First-principles data

[PW91] SrCaHf2O6 in P4/mmm: calculated minimum vertical band gap = 3.818 eV
[CHGNet 0.3.0 (machine-learned potential)] barium metaantimonate (BaSb₂O₆) in P3̄1m: wavenumber of the lowest-lying optical phonon at the Brillouin zone centre (negative if imaginary) = 74.64 cm⁻¹
[PW91] thallium monoselenide (TlSe) in I4/mcm (remark: doubtful): D(E) averaged from about 0.4 eV below to about 0.4 eV above E_F = 0.250 states/eV per atom
[EAM (force field)] Cu3 Ni1 Pt2 in P3̄m1: mean atomic volume = 12 Å3/atom
[GGA-PBEsol] Cd4Pb2S3Se3 in P3m1: harmonic mean of the directional hole effective masses = 0.798 m0
[r2SCAN meta-GGA] Bi2 Hf1 Sb4 Sr1 in P4/mmm, +1% (001) biaxial strain (remark: doubtful: it includes the strain energy of another functional's geometry): strain-induced change in total energy = -1.838 meV/atom
[rev-vdW-DF2] Ga4 N1 in P4̄3m: D(E) averaged from about 0.2 eV below to about 0.2 eV above E_F = 0.466 states/eV per atom
[GW (G0W0 from PBE)] titanium(IV) oxide (TiO₂) in P3₁21: calculated minimum vertical band gap = 5.686 eV [lab value: TiO2 (anatase, I41/amd): smallest direct gap 3.98 eV (experiment quoted from earlier work)]
[r2SCAN+rVV10] In2 S1 Se1 in P6̄m2: harmonic mean of the directional hole effective masses = 0.274 m0
[r2SCAN+D3(BJ)] Br2 Cu1 Li1 in P4̄m2: mean atomic volume = 22 Å3/atom
[PET-MAD-S 1.6 (machine-learned potential)] OsRuAs4 in P2/m, +0.75% uniaxial strain along [001] (remark: without LO-TO splitting): highest-frequency Γ mode without LO–TO splitting = 311 cm⁻¹
[r2SCAN meta-GGA] CaCdCl4, sheet, +1.5% uniaxial strain in its plane, at right angles to a shortest lattice vector: ionization energy = 8.4 eV
[r2SCAN meta-GGA] BaSrHfZrO6 in F-43m, on the lattice of BaSrHfTiO6: average nearest-neighbor distance = 2.188 Å, mean distance d_avg of the 6 nearest atoms from the Zr site = 2.030 Å
[PBE+U] CsRbMnF4 in Pna21: maximum site-projected spin moment = 4.630 μ_B
[EAM (force field)] Co2 Fe3 Ni1 in P4/mmm: mean atomic volume = 11 Å3/atom
[GGA-PBEsol] Mn2SSe in P3m1 (remark: not the ground state): mean atomic volume = 23 Å3/atom
[GGA-PBEsol] N2 Ru1 W1 in P4/mmm, using the ZrWN₂ cell parameters: D(E) averaged from about 0.2 eV below to about 0.2 eV above E_F = 0.870 states/eV per atom, average v_F = 3.372 10⁵ m/s
[PET-OMat-S (machine-learned potential)] La2ScYO6 in P4/mmm: mean atomic volume = 15 Å3/atom
[DFT-LDA] 2H-CuScO2 in P63/mmc: mean atomic volume = 12 Å3/atom [lab value: volume 12.74 Å³/atom (290 K, diffraction)]
[GGA-PBE] Ge3 Si5 Sn2 in R3m, -1.5% (0001) biaxial strain: strain perpendicular to the (0001) plane = 0.619 %
[PBEsol+D3(BJ)] 2H-lead diiodide: calculated E_gap = 1.9 eV [lab value: band gap 2.57 eV (hexagonal)]
[GGA-PBE] Na2Bi2Te3Se in Imm2: E_f = -0.5 eV atom⁻¹
[GGA-PBEsol] Co6 Ta7 in R3̄m: mean atomic volume = 14 Å3/atom
[PBE+U] O8 Si2 Sr2 V1 in P4bm: lattice parameter along the a axis = 8.471 Å, cell parameter along the c axis = 5.106 Å
[GGA-PBEsol] titanium monosilicide (TiSi) in Cmmm, [001] axis strained uniaxially by -2.4%: calculated E_gap = 0.0 eV [lab value: unstrained TiSi (Pnma): band gap 0 eV (metallic, no gap)]
[rev-vdW-DF2] Se1 Te7 W4 in P3m1, [11̄00] axis strained uniaxially by -3%: calculated minimum vertical band gap = 0.781 eV
[BLYP] F6 Na2 V1 in P3̄1m: D(E) averaged from about 0.2 eV below to about 0.2 eV above E_F = 0.698 states/eV per atom, spin polarisation of the electronic states near the Fermi level = 100 %, maximum site-projected spin moment = 0.793 μ_B
[GGA-PBEsol] Hf1 Mo1 O4 in P4/mmm (remark: not the ground state; doubtful: the gap is so narrow that the bands may be inverted): harmonic mean of the directional hole effective masses = 1.351 m0
[DFT-LDA] Fe3 Ni1 Pd1 Pt1 in P3m1, using the Fe₃CoPtNi cell parameters (remark: doubtful): D(E) averaged from about 0.2 eV below to about 0.2 eV above E_F = 0.659 states/eV per atom
[GGA-PBEsol] Ir5Ge2Si3 in P4/mmm, on the lattice of Co5Ge2Si3: D(E) averaged from about 0.2 eV below to about 0.2 eV above E_F = 0.653 states/eV per atom
[GGA-PBE] Co1 Ru1 Si6 V1 in P3m1: D(E) averaged from about 0.2 eV below to about 0.2 eV above E_F = 0.520 states/eV per atom
[r2SCAN+rVV10] lead zirconate titanate 50/50 (Pb₂ZrTiO₆) in P4/mmm, under 3 GPa: harmonic mean of the directional hole effective masses = 0.453 m0